Simulation summary

crystal, space group, system, functional, result, lab value
BaIn2Al2, Imm2, +2.4% biaxial strain in the (001) plane, PBEsol, unit cell dimension a 4.837 Å; lattice parameter b 4.850 Å; cell length c 11.31 Å; mass density 5.268 g/cm³; mean nearest-neighbour (NN) spacing 2.927 Å; shortest center-to-vertex distance in the Al coordination polyhedron 2.704 Å, -
CrO, #131, (001) in-plane biaxial strain of -0.8%, PBEsol, mean atomic volume 10.7 Å³ per atom, -
face-centered cubic Ru, -, -, PBE, mean atomic volume 14.0 Å³ per atom, Ru (P63/mmc): volume = 13.57 Å³/atom (diffraction)
MoSeTe, P63mc, -, rev-vdW-DF2, conduction-band effective mass 0.53 m_e, -
BiTaTe₄, #31, (001) in-plane biaxial strain of -0.8%, PBE+D3(BJ), strain energy per atom 0.863 meV per atom; mean biaxial stress (tension positive) -0.567 GPa, -
In3B5N8, P3m1, -, PBE+D3(BJ), mass density 4.662 g/cm³; mean nearest-neighbour (NN) spacing 1.808 Å; unit cell dimension a 2.652 Å; cell length c 29.86 Å; avg. 1NN shell distance (In site) 2.283 Å, -
Ga₅AlSb₆, #6, -, PBEsol, avg. NN distance at the Sb site (4 neighbors) 2.652 Å, -
LuVIn, #42, (010) in-plane biaxial strain of +1.5%, PBEsol, largest Lu–ligand distance in the first coordination shell 3.652 Å; ε_zz (z normal to the (010) plane) -0.875 %, -